At the DFT-PBEsol level, AlSnN2Br (I-4m2, no. 119) (remark: doubtful) shows an orientationally averaged effective hole mass (harmonic average) of 0.950 m0.
According to PET-MAD-S 1.6 (machine-learned potential), In4NPAs2 (P1, no. 1) has a volume per atom of 24 A^3/atom.
At the DFT-PBEsol level, the (010) Al5InP3As3 surface (Cm, no. 8) (6.0 Å thick film) shows an ionization potential (IP) of 5.5 eV.
According to GFN1-xTB (tight binding), ordered Ge0.125Si0.875 (Pm, no. 6) has a calculated max. energy gap near E_F of 0.325 eV and a calculated occupied-unoccupied gap of 0.325 eV.
At the DFT-PBE level, the (110) face of galena (lead sulphide) (Fm-3m, no. 225) (12.7 Å thick film) shows a surface energy γ of 0.3 J/m2.
At the DFT-PBE level, the (001) surface of LaTiGe2 (Cmcm) (8.3 Å film) shows a work function Φ of 3.2 eV.
According to DFT-PBE, a neutral Se-on-Pb antisite in Pb2SSe (R-3m) (28-atom cell, from the pure elements) (remark: doubtful) has a defect formation energy of 2.1 eV.
At the DFT (LDA) level, the (11-20) ordered Sn0.25Si0.75 surface (P3m1, no. 156) (H-passivated thin film, t = 4.0 Å) shows a calculated band-gap energy of 2.7 eV.
According to DFT-PBE, the (010) NbW3 surface (Cmmm, no. 65) (9.0 Å thick film) (remark: doubtful) has a density of electronic states g(E) within roughly 0.2 eV on either side of the Fermi level of 0.671 states/eV per atom.
At the DFT-PBE level, the (010) m-hafnium dioxide surface (5.2 Å thick film) shows a calculated minimum direct band gap of 2.102 eV. In the lab, bulk HfO2 (monoclinic, P21/c) shows a smallest direct gap of 5.61 eV (powder, 300 K, diffuse reflectance).
At the DFT-PBE level, a neutral manganese vacancy defect (Vac_Mn) (10-fold site) in Mg2Mn2N (P4/mmm, no. 123) (30-atom cell, chemical potentials of the pure elements) (remark: not the ground state) shows a defect formation energy of 1.5 eV.
According to DFT-PBEsol, vanadium incorporated on the zirconium sublattice (8-fold site) in Zr3GeO8 (I-42m, no. 121) (site fraction 1/6) has a cell spin magnetic moment of 1 μB and a highest spin magnetic moment among all atomic sites of 1.007 μB.